{"compound": "Al2Co3Zr", "space_group": "P4/mmm, #123", "method": "PET-OMat-S (machine-learned potential)", "V/N [Å^3/atom]": 13.1}
{"compound": "ZnAgAu2", "space_group": "P4/mmm, #123", "method": "BLYP", "V/N [Å^3/atom]": 18.2}
{"compound": "NiPtMoV", "space_group": "Pmmm, #47", "method": "DFT (LDA)", "V/N [Å^3/atom]": 13.0}
{"compound": "CuAu-ordered CuInS2", "space_group": "P-4m2", "system": "-0.5% biaxial strain in the (001) plane", "method": "DFT (r2SCAN)", "V/N [Å^3/atom]": 21.1, "experiment": "unstrained CuInS2 (I-42d): volume = 21.22 Å³/atom (diffraction)"}
{"compound": "Nb2HfYGe2", "space_group": "P4mm, #99", "method": "DFT-PBEsol", "V/N [Å^3/atom]": 19.1}
{"compound": "KClF", "space_group": "I4/mmm, #139", "method": "hybrid DFT (HSE06)", "V/N [Å^3/atom]": 22.9}
{"compound": "Ni2PdVGe2", "space_group": "P4mm, #99", "method": "MS-PBEl", "V/N [Å^3/atom]": 13.2}
{"compound": "Ag2CoSn", "space_group": "P63/mmc", "method": "DFT (r2SCAN)", "remark": "doubtful", "V/N [Å^3/atom]": 17.8}
{"compound": "Al3In2P2Sb3", "space_group": "R3m, #160", "method": "mBEEF", "V/N [Å^3/atom]": 27.7}
{"compound": "LiGeSb", "space_group": "P63mc, #186", "method": "r²SCAN+SOC", "V/N [Å^3/atom]": 24.2}
{"compound": "HfPd6Zn", "space_group": "P4/mmm", "method": "DFT (r2SCAN)", "V/N [Å^3/atom]": 15.2}
{"compound": "Cu6MoTi", "space_group": "P4/mmm, #123", "method": "DFT (r2SCAN)", "V/N [Å^3/atom]": 12.9}